Task: estimate the PBEsol result for ordered Mg0.75Zn0.25O (C2/m).
Answer: calculated Eg 3.22 eV

Task: estimate the HSE06 result for BaFBr (Pnma).
Answer: calculated Eg 6.00 eV
Measurements on BaFBr (P4/nmm) find a band gap of 8.3 eV (excitation spectrum threshold).